Calculated properties

HSE06@PBE run on B4 magnesium selenide, (11-20) slab, thickness t = 6.3 Å finished: calculated min. direct gap = 3.713 eV [experiment: bulk MgSe (zinc blende, F-43m): band gap 4.05 eV (300 K)]
PBEsol run on ordered Ga0.2Al0.8P (I-4), (100) slab, thickness t = 13.1 Å finished: E_vac − E_VBM = 5.5 eV
MACE-MPA-0 (machine-learned potential) run on TaMoN2 (P-3m1), neutral Ta-on-Mo antisite defect, relative to the pure elements, supercell of 36 atoms finished: ΔEf = -1.6 eV
LDA+U run on GeCrTe3 (R-3), sheet, 1 layer finished: maximum local spin moment = 3.406 μ_B
PBE run on MoReS4, neutral S vacancy defect (next to 1 Mo and 2 Re) in a sheet, relative to the pure elements, supercell of 36 atoms (remark: doubtful: it includes the strain energy of another functional's geometry) finished: ΔEf = 0.6 eV
RPBE run on Cu2ZrP2 (P-3m1), (0001) slab, thickness t = 12.2 Å finished: calculated band gap = 0.0 eV
r2SCAN run on NaGeTaO5 (C2/c), neutral Ta vacancy defect, simulation box of 32 atoms finished: calculated largest energy gap near the Fermi level = 2.167 eV, calculated ε(lowest unoccupied) − ε(highest occupied) = 0.772 eV
PBE run on Sc3In2N5 (Immm), (010) surface, 4.6 Å film finished: E_vac − E_VBM = 4.0 eV
RPBE run on Cd2ZnTe3 (Imm2), (010) slab, thickness t = 20.2 Å finished: electron affinity (EA) = 4.0 eV
r2SCAN run on SrMg2Sb2 (P-3m1), Cd on the Mg site, 1 in every 12 substituted finished: lattice parameter along the a axis = 4.725 Å, c lattice constant = 7.870 Å, average of the 4 shortest interatomic distances from the doping site = 2.914 Å, relative change in mean atomic volume = 0.053 %
PBE run on wurtzite BP (P63mc), (10-10) surface, 11.1 Å film finished: E_vac − E_VBM = 5.0 eV
PBEsol run on Ni2TlSe2 (I4/mmm), S on the Se site, 1 in every 10 substituted finished: lattice parameter along the a axis = 3.797 Å, c lattice constant = 13.11 Å, average of the 4 shortest interatomic distances from the doping site = 2.187 Å, relative change in mean atomic volume = -0.936 %
LDA run on manganese telluride (P63/mmc), As on the Te site, 1 in every 16 substituted finished: lattice parameter along the a axis = 4.007 Å, c lattice constant = 5.266 Å, average of the 6 shortest interatomic distances from the doping site = 2.481 Å, relative change in mean atomic volume = -0.162 %
PBEsol+D3(BJ) run on BiSb3O2S4, free-standing 2D crystal (remark: doubtful: it includes the strain energy of another functional's geometry) finished: heat of formation = -0.5 eV atom⁻¹
PBEsol run on Ga13C2 (R-3m) finished: lattice parameter along the a axis = 7.603 Å, c lattice constant = 17.86 Å
MACE-MPA-0 (machine-learned potential) run on FeCo3 (C2/c) finished: volume per atom = 11 Å³/atom
PBE run on Re2MoO9 (Cmmm), neutral Re vacancy defect, simulation box of 24 atoms finished: density of states N(E) averaged over approximately EF ± 0.4 eV = 0.287 states/eV per atom
r²SCAN+rVV10 run on Pt4O4SeS3 (P3m1), free-standing 2D crystal, 2-layer stack (remark: doubtful) finished: work function = 4.4 eV
PET-OMAD-S (machine-learned potential) run on MgCdIn4S8 (F-43m) finished: volume per atom = 23 Å³/atom
PBE run on zincblende gallium antimonide (F-43m), Sn on the Ga site, 1 in every 16 substituted finished: lattice parameter along the a axis = 6.258 Å, average of the 4 shortest interatomic distances from the doping site = 2.860 Å, relative change in mean atomic volume = 2.030 %
MACE-MPA-0 (machine-learned potential) run on indium nitride (F-43m), (110) slab, thickness t = 5.4 Å finished: surface energy γ = 1.3 J m-2
PBEsol run on niobium arsenide (I41md) finished: lattice parameter along the a axis = 3.441 Å, c lattice constant = 11.58 Å [experiment: a = 3.449, c = 11.665 Å]
PBEsol+D3(BJ) run on paraguanajuatite (bismuth selenide), free-standing 2D crystal, 2-layer stack finished: E_vac − E_VBM = 5.6 eV
HSEsol run on InGaAl2O6 (P-3m1) finished: calculated largest energy gap near the Fermi level = 4.324 eV, calculated ε(lowest unoccupied) − ε(highest occupied) = 4.324 eV